DFT results

When Sn2Pb3Si3 (R3m) is calculated with DFT (PBEsol), the density of states within about 0.2 eV of the Fermi energy is 0.415 states/eV per atom.
When CuAuZr4 (No. 97) is calculated with WC, the density of states within about 0.2 eV of the Fermi energy is 1.358 states/eV per atom.
We ran v2-sregTM on PbCdAg2S2Se2 (No. 42) (+2.4% shear deformation between [100] and [010]) and found that its density of states within about 0.2 eV of the Fermi energy is 0.110 states/eV per atom.
When SnTiSe2Te2 (No. 12) is calculated with hybrid DFT (HSE06), the density of states within about 0.2 eV of the Fermi energy is 0.317 states/eV per atom.
We ran DFT (PBEsol) on Zr3Te (Pm-3m) and found that its density of states within about 0.2 eV of the Fermi energy is 1.181 states/eV per atom, its Drude ħω_p (rms average over x, y and z) is 5.107 eV and its direction-averaged ρλ is 8.421 10⁻¹⁶ Ω m².
We ran DFT-LDA on α-tungsten diphosphide (+3.6% shear deformation between [100] and [010]) and found that its density of states within about 0.2 eV of the Fermi energy is 0.287 states/eV per atom.
We ran GAM on NiPtW (No. 129) and found that its density of states within about 0.2 eV of the Fermi energy is 1.266 states/eV per atom, its spin polarization near EF is -56.15 % and its largest local spin magnetic moment μ_spin is 0.780 μ_B.
We ran WC on Li3Tl (Fm-3m) and found that its density of states within about 0.2 eV of the Fermi energy is 0.390 states/eV per atom and its mean carrier speed at the Fermi energy is 8.476 10⁵ m/s.
We ran DFT (r2SCAN) on AlPd3 (No. 194) (keeping the Ag3Al lattice) and found that its density of states within about 0.2 eV of the Fermi energy is 0.777 states/eV per atom.
We ran DFT (r2SCAN) on ZnAu2Sc2Mg3 (No. 115) and found that its density of states within about 0.2 eV of the Fermi energy is 0.462 states/eV per atom.
When Ni7Rh (No. 225) is calculated with hybrid DFT (HSE06), the density of states within about 0.2 eV of the Fermi energy is 0.369 states/eV per atom, the spin polarization near EF is -43.67 % and the largest local spin magnetic moment μ_spin is 1.144 μ_B.
We ran DFT (PBEsol) on CoRhTa2 (No. 123) and found that its density of states within about 0.2 eV of the Fermi energy is 0.905 states/eV per atom, its Voigt–Reuss–Hill shear modulus is 80.73 GPa, its E_Hill is 218.9 GPa, its c11 is 392.5 GPa, its c12 is 160.9 GPa and its c13 is 192.5 GPa.
We ran PBEsol+SOC on HgNi2FeN (No. 123) and found that its density of states within about 0.2 eV of the Fermi energy is 0.905 states/eV per atom, its largest local spin magnetic moment μ_spin is 2.239 μ_B and its maximum absolute local orbital moment is 0.072 μ_B.
When Pt2Mo (No. 71) (-0.5% [100] uniaxial strain) is calculated with PBEsol+SOC, the density of states within about 0.2 eV of the Fermi energy is 0.632 states/eV per atom and the mean carrier speed at the Fermi energy is 4.889 10⁵ m/s.
When Heusler AlCo2Nb (No. 225) (+4.5% shear deformation between [001] and [110]) is calculated with WC, the density of states within about 0.2 eV of the Fermi energy is 0.329 states/eV per atom, the mean carrier speed at the Fermi energy is 3.220 10⁵ m/s, the spin polarization near EF is 65.61 % and the largest local spin magnetic moment μ_spin is 1.018 μ_B. Experiment gives unstrained AlCo2Nb (Fm-3m) an ordered moment of 0.67 μB (for Co).
When Bi2AuGa (No. 160) is calculated with rSCAN, the density of states within about 0.2 eV of the Fermi energy is 0.506 states/eV per atom and the mean carrier speed at the Fermi energy is 6.171 10⁵ m/s.